Simulation summary

We ran BEEF-vdW on a Mn_{Rh} center in InRhF6 in R-3, no. 148 (1 of 4 replaced) and found that its largest spin moment on one atom is 3.767 μB.
We ran GGA-PBEsol on InSb in P42/mnm, no. 136 and found that its volume is 36.7 Å³ per atom. Measurements on InSb (F-43m) find a volume of 33.85 Å³/atom (diffraction).
When Y2SiSe in P4/mmm, no. 123 is calculated with GGA-PBEsol, the density of states within about 0.4 eV of the Fermi level is 0.265 states/eV per atom.
We ran MACE-MPA-0 (machine-learned potential) on InSb3Se6 in P21/m and found that its bulk modulus is 13 GPa.
When RaAg2SiSe4 in I222, no. 23 is calculated with GGA-PBEsol (remark: without LO-TO splitting), the highest zone-center phonon is 406 cm⁻¹.
We ran EAM (force field) on the (101) facet of Fe4Pt5Ni4 in I4/m, no. 87 (d_slab = 10.3 Å) and found that its surface energy is 2.82 J/m².
We ran LDA on Mo3Cr in Pm-3n, no. 223 and found that its density of states within about 0.4 eV of the Fermi level is 0.771 states/eV per atom.
We ran SevenNet-l3i5 (machine-learned potential) on a v_{V}^0 center in V2MoB6 in P6/mmm, no. 191 (pure-element reservoirs, 54-atom supercell) and found that its formation energy is 1.82 eV.
When Mg5PbGe6O18 in P1, no. 1 (dopants close together) is calculated with Hartree-Fock (remark: doubtful: it includes the strain energy of another functional's geometry), the interaction energy of the pair (negative for attraction) is -2.168 eV.
When BaSrAg2Zn2 in P-3m1, no. 164 is calculated with PET-OMAD-S (machine-learned potential), the bulk modulus is 38 GPa.
When Ga2Al2AsSb3 in Cm is calculated with GGA-PBEsol, the calculated band gap is 0.32 eV.
We ran GGA-PBEsol on CdHg3S4 in Amm2, no. 38 and found that its volume is 26.7 Å³ per atom.